vdW-DF-cx gives BaPb2S3 (P-3m1) (remark: doubtful: it includes the strain energy of another functional's geometry) a ΔEf of -1.3 eV per atom.
GGA-PBEsol gives HfNb5 (Cmmm) (at 7.5 GPa) (remark: without LO-TO splitting) a maximum zone-center phonon frequency (no LO-TO splitting) of 222 cm-1.
r2SCAN+rVV10 gives Hg4PbSe5 (Imm2) a directionally averaged hole effective mass (harmonic mean) of 1.634 m0.
HSE06+D3(BJ) gives HfZr4S3Se7 (P3m1) (+1% uniaxial strain along [11-20]) a calculated lowest direct band-gap energy E_dir of 1.577 eV.
WC predicts that HfRu2B2 (I4/mmm) has an average DOS within approximately ±0.2 eV of the Fermi level of 0.605 states/eV per atom.
In the lab, unstrained GeO2 (P42/mnm) shows a volume of 9.26 Å³/atom (diffraction). HSE gives beta-cristobalite-type germanium dioxide (I-42d) (uniaxial strain ε = +1.2% along [001]) a mean atomic volume of 17 Å^3/atom.
GGA-PBEsol predicts that Ga2SeTe2 (Cc) has a directionally averaged hole effective mass (harmonic mean) of 0.327 m0, a G_VRH of 17.97 GPa, an E_VRH of 44.04 GPa, a Poisson's ratio (Voigt–Reuss–Hill average) of 0.225 and an isotropic aggregate VP of 3.055 km s⁻¹.
GGA-PBEsol predicts that TaW5 (Cmmm) (at 6 GPa) has a lowest q = 0 optical phonon frequency ν_opt (minus sign if imaginary) of 152.3 cm-1.
LDA gives Mg4ZnS4Te (I-4) a directionally averaged hole effective mass (harmonic mean) of 0.573 m0 and an energy relative to the composition-weighted average of Zn5S4Te and Mg5S4Te in their I-4 forms of 22.11 meV atom⁻¹.
rVV10 gives PtS6SnTi (P3m1) (under +3.6% shear between [1-100] and [11-20]) (remark: doubtful: the cells may differ in a second way, such as a distortion that only some of them made, so their differences needn't come from the stated change; without LO-TO splitting) a maximum zone-center phonon frequency (no LO-TO splitting) of 350 cm-1.
In the lab, In2Te (phase not stated) shows a density of 6.47 g/cm³. GGA-PBEsol predicts that In2Te (C2/m) has a unit-cell edge length b of 4.367 Å, a c lattice constant of 6.502 Å, a volumetric mass density of 6.707 g cm⁻³, an average nearest-neighbor distance of 3.057 Å and a lattice parameter β (conventional cell) of 108.2 degrees.
r2SCAN0 predicts that Al5P2AsSb2 (R3m) has a calculated lowest direct band-gap energy E_dir of 2.043 eV.